Simulation summary

With r²SCAN, we obtain for TiNbMo2 intermetallic (Imm2, No. 44) (+0.8% uniaxial strain along [100]) a length of lattice vector a of 3.213 Å, a b lattice parameter of 4.431 Å, a unit cell dimension c of 9.197 Å, a mass density of 8.437 g cm⁻³, a ⟨d_NN⟩ of 2.712 Å and a shortest Ti nearest-neighbour distance of 2.739 Å.
With GGA-PBEsol, we obtain for ordered Sr0.5Ca0.5O (P-6m2, No. 187) (+2% uniaxial strain along [1-100]) a length of lattice vector a of 3.457 Å, a unit cell dimension c of 5.976 Å, a mass density of 4.348 g cm⁻³, a ⟨d_NN⟩ of 2.449 Å, a shortest Ca nearest-neighbour distance of 2.427 Å and a maximum first-shell Ca–neighbour separation r_max of 2.477 Å.
With GGA-PBEsol, we obtain for Hf3ZrO8 (Amm2) (-0.75% biaxial strain in the (010) plane) a length of lattice vector a of 3.534 Å, a b lattice parameter of 7.163 Å, a unit cell dimension c of 10.21 Å, a mass density of 9.698 g cm⁻³, a ⟨d_NN⟩ of 2.061 Å and a shortest Hf nearest-neighbour distance of 2.053 Å.
With DFT-LDA, we obtain for MoP (molybdenum phosphide) (P-6m2, No. 187) (-1.6% uniaxial strain along [0001]) a length of lattice vector a of 3.215 Å, a unit cell dimension c of 3.110 Å, a mass density of 7.568 g cm⁻³, a ⟨d_NN⟩ of 2.422 Å, a shortest P nearest-neighbour distance of 2.422 Å and a maximum first-shell P–neighbour separation r_max of 2.422 Å. Measurements on unstrained MoP (P-6m2) find a density of 7.34 g/cm³. Measurements on unstrained MoP (WC type, P-6m2) find a = 3.23, c = 3.2 Å.
With GGA-PBEsol, we obtain for SnTiO2Se (Pmm2) (at 5 GPa) a length of lattice vector a of 3.855 Å, a b lattice parameter of 4.937 Å, a unit cell dimension c of 4.033 Å, a mass density of 6.004 g cm⁻³, a ⟨d_NN⟩ of 2.157 Å and a shortest Se nearest-neighbour distance of 2.530 Å.
With GGA-PBEsol, we obtain for CoNiRuSi6 (cobalt nickel ruthenium silicide) (Imm2, No. 44) a length of lattice vector a of 3.788 Å, a b lattice parameter of 5.529 Å, a unit cell dimension c of 11.49 Å, a mass density of 5.345 g cm⁻³ and a ⟨d_NN⟩ of 2.319 Å.
Calculations on Ga4 N3 Sb1 (P3m1, No. 156) (at 2 GPa) with r²SCAN yield a length of lattice vector a of 3.157 Å, a unit cell dimension c of 13.93 Å, a mass density of 6.113 g cm⁻³ and a ⟨d_NN⟩ of 2.038 Å.
Calculations on CaTiO3 (calcium titanium oxide) (Cmcm, No. 63) with r²SCAN yield a length of lattice vector a of 7.615 Å, a b lattice parameter of 7.691 Å, a unit cell dimension c of 7.683 Å, a mass density of 4.013 g cm⁻³, a ⟨d_NN⟩ of 2.044 Å and a minimum pair distance r_min around Ti sites of 1.951 Å. Measurements on CaTiO3 (orthorhombic perovskite, Pnma) find a density of 4.03 g/cm³.
With GGA-PBE, we obtain for vacancy-ordered double perovskite Cs2MoCl6 a length of lattice vector a of 10.61 Å, a mass density of 3.196 g cm⁻³ and a ⟨d_NN⟩ of 2.702 Å. In experiments on Cs2MoCl6 (Fm-3m), a = 10.212 Å (293 K, diffraction).
With PBE+U, we obtain for Cs3RbCo2O5 (cesium rubidium cobalt oxide) (C2/c, No. 15) a length of lattice vector a of 7.215 Å, a b lattice parameter of 18.00 Å, a unit cell dimension c of 7.914 Å and a β (conventional cell) of 106.0 deg.
With GGA-PBEsol, we obtain for In2GaAlN4 (indium gallium aluminum nitride) (P3m1, No. 156) (P3m1 order with 20% unlike pairs) a length of lattice vector a of 3.334 Å, a unit cell dimension c of 10.93 Å, a mass density of 6.034 g cm⁻³ and a ⟨d_NN⟩ of 1.993 Å.
Calculations on Cr2Se3 (chromium selenide) (R-3, No. 148) (+0.75% uniaxial strain along [0001]) with GGA-PBEsol yield a length of lattice vector a of 6.121 Å, a unit cell dimension c of 17.06 Å, a mass density of 6.135 g cm⁻³, a ⟨d_NN⟩ of 2.485 Å, a shortest Se nearest-neighbour distance of 2.484 Å and a maximum first-shell Se–neighbour separation r_max of 2.502 Å. Experiment gives unstrained Cr2Se3 (M (monoclinic, I2/m), C2/m) a density of 5.84 g/cm³ (X-ray density). Experiment gives unstrained Cr2Se3 (R-3) a = 6.25, c = 17.28 Å (diffraction).
With PBE+D3(BJ), we obtain for Bi3 Sb1 Te6 (Pm, No. 6) (+3% biaxial strain in the (001) plane) a length of lattice vector a of 7.778 Å, a b lattice parameter of 4.486 Å, a unit cell dimension c of 10.08 Å, a mass density of 7.397 g cm⁻³, a ⟨d_NN⟩ of 3.092 Å and a shortest Sb nearest-neighbour distance of 3.001 Å.
Calculations on ordered Sc0.5Al0.5N (P3m1, No. 156) (at 10 GPa) with GGA-PBEsol yield a length of lattice vector a of 3.460 Å, a unit cell dimension c of 4.262 Å, a mass density of 3.757 g cm⁻³, a ⟨d_NN⟩ of 1.997 Å, a shortest Sc nearest-neighbour distance of 1.997 Å and a maximum first-shell Sc–neighbour separation r_max of 2.130 Å.
Calculations on ZrPbS (zirconium lead sulfide) (P4/nmm, No. 129) with GGA-PBEsol yield a length of lattice vector a of 3.975 Å, a unit cell dimension c of 8.139 Å, a mass density of 8.535 g cm⁻³, a ⟨d_NN⟩ of 2.666 Å, a shortest S nearest-neighbour distance of 2.594 Å and a maximum first-shell S–neighbour separation r_max of 2.879 Å.
With DFT-LDA, we obtain for La2GaScO6 (lanthanum gallium scandium oxide) (P4/mmm, No. 123) (at 10 GPa) a length of lattice vector a of 3.876 Å, a unit cell dimension c of 7.641 Å, a mass density of 7.067 g cm⁻³ and a ⟨d_NN⟩ of 2.060 Å.